DFT results

Crystal; Symmetry; System; Functional; Remark; Result; experiment
GaAl2PAs2; P3m1, no. 156; +0.75% uniaxial strain along [0001]; DFT-PBE; doubtful; "average electronic part of the relative permittivity 10.31; long-wavelength index of refraction (isotropic average) 3.210"; -
Cs2AuPCl6; P4/mmm, no. 123; -; PET-OMAD-S (machine-learned potential); -; V/N 26.5 Å³ per atom; -
TaVN2; P4/mmm, no. 123; -; DFT-PBEsol; -; "density of electronic states g(E) within roughly 0.2 eV on either side of the Fermi level 0.700 states/eV per atom; Fermi velocity averaged over the Fermi surface 5.074 10⁵ m/s; DOS spin polarization near E_F 21.92 %; maximum local spin moment 0.639 μ_B"; -
TaInPI; -; two-dimensional (2D) nanosheet; DFT (LDA); -; density of electronic states g(E) within roughly 0.2 eV on either side of the Fermi level 0.468 states/eV per atom; -
Mn3Ru3In2C2; Pmmm; -; MACE-MPA-0 (machine-learned potential); not the ground state; "Hill-averaged shear modulus G_H 89.41 GPa; Young's modulus (Voigt–Reuss–Hill average) 231.0 GPa; ΔE relative to the P-4m2 configuration -17.07 meV atom⁻¹"; -
SnZnSi2O6; C2/c, no. 15; +2.25% biaxial strain in the (100) plane, other dimensions held; rSCAN; -; average electron effective mass 1.13 m_e; -
TiAg; Pm-3m; -; MS2; -; V/N 17.3 Å³ per atom; TiAg (P4/mmm): volume 17.17 Å³/atom (diffraction)
NdB6; Pm-3m, no. 221; -; DFT-r2SCAN; -; V/N 10.2 Å³ per atom; volume 10.05 Å³/atom (diffraction)
ordered Mg0.5Zn0.5Se; P-4m2, no. 115; -0.5% biaxial strain in the (100) plane; PET-MAD-S 1.6 (machine-learned potential); without LO-TO splitting; maximum zone-center phonon frequency (no LO-TO splitting) 310 cm⁻¹; -
Cd3Al2O6; R3m, no. 160; on the lattice of Cd3Ga2O6; DFT-PBE; -; computed band gap 0.00 eV; -
InSbSeTe2; C2/m, no. 12; -; PBE+D3(BJ); -; density of electronic states g(E) within roughly 0.2 eV on either side of the Fermi level 0.271 states/eV per atom; -
TeMoO6; P2_1/m, no. 11; -; SevenNet-l3i5 (machine-learned potential); -; V/N 14.3 Å³ per atom; -
AgNO3; R3m, no. 160; -; DFT-PBEsol; -; K_0 43 GPa; AgNO3 (Pbca): bulk modulus 28.8 GPa
PbFI; -; sheet, +1.5% biaxial strain in its plane; DFT-r2SCAN; -; E_vac − E_CBM 4.25 eV; -
ordered BaZr0.5Ti0.5O3; P4/mmm, no. 123; -; PET-MAD-S 1.6 (machine-learned potential); -; V/N 13.8 Å³ per atom; -
LiBiTiSnO6; R3, no. 146; +2.25% uniaxial strain along [11-20], other dimensions held; DFT-PBEsol; doubtful; harmonic mean of the directional hole effective masses 2.322 m_e; -
InGa4P5; I-4; -; DFT-PBEsol; -; V/N 21.0 Å³ per atom; -
ordered Sc0.8In0.2N; R-3m, no. 166; -0.5% uniaxial strain along [11-20]; DFT (LDA); doubtful: the gap is so narrow that the bands may be inverted; harmonic mean of the directional hole effective masses 0.377 m_e; -
Sb3AlPAs3; Pm, no. 6; on the lattice of In3AlPAs3; PET-OMAD-S (machine-learned potential); without LO-TO splitting; maximum zone-center phonon frequency (no LO-TO splitting) 390 cm⁻¹; -
BaAlSi; P-6m2; -; DFT-r2SCAN; -; "density of electronic states g(E) within roughly 0.2 eV on either side of the Fermi level 0.466 states/eV per atom; Fermi velocity averaged over the Fermi surface 4.892 10⁵ m/s"; -
Ca5OTe4; I4/mmm; -; SevenNet-l3i5 (machine-learned potential); -; "elastic modulus C44 14.11 GPa; isotropic Poisson ratio (VRH) 0.271; longitudinal sound velocity v_l (polycrystalline) 3.809 km/s; S-wave velocity of the polycrystalline material 2.136 km/s; Debye characteristic temperature from elastic data 228.3 K"; -
Ti4C3N; R-3m; +2.4% biaxial strain in the (0001) plane; DFT-PBEsol; -; "lattice parameter a 3.096 Å; cell parameter along the c axis 29.23 Å; density 4.960 g cm⁻³; nearest-neighbor distance averaged over all atoms 2.147 Å; shortest center-to-vertex distance in the N coordination polyhedron 2.174 Å; largest N–ligand distance in the first coordination shell 2.174 Å"; -
TaN; P-6m2; on the lattice of WN; SCAN; -; density of electronic states g(E) within roughly 0.2 eV on either side of the Fermi level 0.028 states/eV per atom; -
CdMnSe2; Cm, no. 8; -1.6% biaxial strain in the (010) plane; DFT-PBEsol; -; "largest Se–ligand distance in the first coordination shell 2.623 Å; strain along the (010) plane normal 1.879 %"; -
ZnSnO2; Pmm2, no. 25; at 4 GPa; PBE+D3(BJ); -; "largest Sn–ligand distance in the first coordination shell 2.256 Å; relative volume change -11.30 %"; -
Ti2Ga6C; Fm-3m, no. 225; -; DFT-PBEsol; -; minimum optical phonon frequency ω_min at the Γ point (imaginary modes negative) -198.4 cm⁻¹; -
In4GaAlN6; P3m1, no. 156; -; GFN1-xTB (tight binding); -; minimum optical phonon frequency ω_min at the Γ point (imaginary modes negative) 36.60 cm⁻¹; -
MgZnO2; R-3m; -2% uniaxial strain along [1-100]; DFT-PBE; without LO-TO splitting; maximum zone-center phonon frequency (no LO-TO splitting) 536 cm⁻¹; -
CeCuSiH; P-3m1, no. 164; -; DFT-PBE; -; V/N 15.0 Å³ per atom; -
CsMgBr3; P6_3/mmc, no. 194; on the lattice of CsCdBr3; DFT-PBE; -; "average electronic part of the relative permittivity 2.845; long-wavelength index of refraction (isotropic average) 1.687; linear birefringence (e-ray index minus o-ray index) 0.033"; -
Pb2YInTe5; P2_1, no. 4; -; DFT-PBE; -; "density 6.407 g cm⁻³; nearest-neighbor distance averaged over all atoms 2.963 Å; lattice parameter a 4.427 Å; cell parameter along the b axis 14.30 Å; cell parameter along the c axis 10.52 Å; β (conventional cell) 102.1 °"; -
GeSb2Se2Te2; -; two-dimensional (2D) nanosheet, -0.75% uniaxial strain along a shortest lattice vector; DFT (LDA); doubtful; E_vac − E_CBM 5.76 eV; -